formula & space group & case & theory & remark & result & measured \\
\hline
MgHgZnCdS4 & Pm & - & DFT-HSE06 & - & mean Zn–neighbor distance (4 nearest neighbors) 2.381 angstrom; mean Cd–neighbor distance (4 nearest neighbors) 2.550 angstrom & - \\
KNaOsCl6 & P312 & Pb substituting for Na, 1 in 6 & DFT-r2SCAN & doubtful: the cells may differ in a second way, such as a distortion that only some of them made, so their differences needn't come from the stated change & calculated E$_{LUMO}$ − E$_{HOMO}$ 0.000 eV & - \\
chalcopyrite copper gallium sulfide & - & C-for-S substitution (CS), 1 of 16 replaced & DFT (LDA) & doubtful: it includes the strain energy of another functional's geometry & substitution energy 4.34 eV & - \\
Ti$_2$CoCu$_3$Al$_2$ intermetallic & Pm, no. 6 & neutral Co-on-Cu antisite (CoCu) (next to 3 Al, 2 Co, 2 Cu and 2 Ti), 32-atom supercell, referenced to the pure elements & PET-OMat-S (machine-learned potential) & - & defect formation enthalpy ΔH$_f$ -0.13 eV & - \\
bismuth selenobromide & P3m1, no. 156 & - & r2SCAN+D3(BJ) & - & effective mass of electrons 0.34 m_0 & - \\
NaBH$_3$ & P-1, no. 2 & neutral vacant H site (VH) (site 3 of 3), 60-atom supercell, referenced to the pure elements & DFT-PBEsol & - & defect formation enthalpy ΔH$_f$ 1.92 eV & - \\
Pb$_3$SnSe$_3$Te & Amm2, no. 38 & Ga-for-Pb substitution (GaPb) (next to 4 Se and 2 Te), 1 of 12 replaced & DFT-HSE06 & - & calculated E$_{LUMO}$ − E$_{HOMO}$ 0.000 eV & - \\
Ga5Al2P4Sb3 & Cm & neutral Al-on-Ga antisite (site 4 of 5), 42-atom cell, from the pure elements & DFT (LDA) & doubtful: it includes the strain energy of another functional's geometry & defect formation enthalpy ΔH$_f$ -0.13 eV & - \\
M-type gadolinium tantalate & C2/c, no. 15 & Se-for-Ta substitution (SeTa), 1 of 4 replaced & MACE-MPA-0 (machine-learned potential) & - & substitution energy 8.49 eV & - \\
PdAu$_6$Sn intermetallic & P-6m2, no. 187 & - & DFT-PBEsol & - & DOS within ~0.4 eV of E$_F$ 0.325 states/eV per atom & - \\
CoNiSn$_4$ intermetallic & R-3m, no. 166 & (11-20) face, 4.3-Å-thick slab & DFT-HSE06 & - & calculated band-gap energy 0.00 eV & - \\
Y$_6$NiSn$_2$ intermetallic & P-62m, no. 189 & Ge-for-Sn substitution (GeSn), 1 of 6 replaced & DFT-r2SCAN & - & DOS within ~0.4 eV of E$_F$ 1.226 states/eV per atom & - \\
Ti3Fe5RuSi2Ge & Cm & - & BEEF-vdW & - & cell volume per atom 12.1 A^3/atom & - \\
ordered Hf$_{0.8}$Ti$_{0.2}$N & I4/m, no. 87 & (0 0 1) face, 8.9-Å-thick slab & DFT-HSE06 & doubtful: it includes the strain energy of another functional's geometry & γ$_{surf}$ 1.56 J/m^2 & - \\
SrVCoP$_2$ (strontium vanadium cobalt phosphide) & I-4m2, no. 119 & (1 0 0) face, 3.8-Å-thick slab & DFT-HSE06 & doubtful & calculated band-gap energy 0.93 eV & - \\
Mg$_7$In$_2$ intermetallic & P-31m, no. 162 & (0001) face, 7.8-Å-thick slab & DFT-HSE06 & - & DOS within ~0.2 eV of E$_F$ 0.462 states/eV per atom & - \\
Mg$_2$CdZn$_3$S$_6$ (magnesium cadmium zinc sulfide) & Cm, no. 8 & neutral Cd-on-Mg antisite (CdMg) (site 2 of 2), 24-atom supercell, referenced to the pure elements & PET-OMat-S+D3(BJ) (machine-learned potential) & - & defect formation enthalpy ΔH$_f$ 1.73 eV & - \\
TiAl3-type TaNi$_3$ & - & - & EAM (force field) & - & cell volume per atom 11.9 A^3/atom & volume = 12.26 Å³/atom (diffraction) \\
Ir$_3$Zn intermetallic & P-6m2, no. 187 & - & DFT-PBEsol & - & min. optical phonon freq. at Γ (imag. as negative) 73.23 cm^-1 & - \\
AlGeO$_3$ & P-31m, no. 162 & (10-10) face, 12.6-Å-thick slab & DFT-PBEsol & - & γ$_{surf}$ 1.39 J/m^2 & - \\
Au$_6$InBi$_5$ intermetallic & R32, no. 155 & - & r2SCAN+SOC & - & E$_{form}$ -0.03 eV atom⁻¹ & - \\
ScHf$_4$Zn$_5$ intermetallic & P4/mmm, no. 123 & (1 1 0) face, 9.2-Å-thick slab & r2SCAN+SOC & - & work function Φ 4.20 eV & - \\
A15 V$_3$Ir & - & Pt-for-Ir substitution (Pt$_{\mathrm{Ir}}$), 12.5% Pt-doped & vdW-DF & - & DOS within ~0.4 eV of E$_F$ 0.893 states/eV per atom & - \\
YAgSnTe$_3$ (yttrium silver tin telluride) & P2$_1$/m, no. 11 & - & BLYP & - & calculated largest spacing between adjacent energy levels near the Fermi level 0.944 eV; calculated E$_{LUMO}$ − E$_{HOMO}$ 0.944 eV & - \\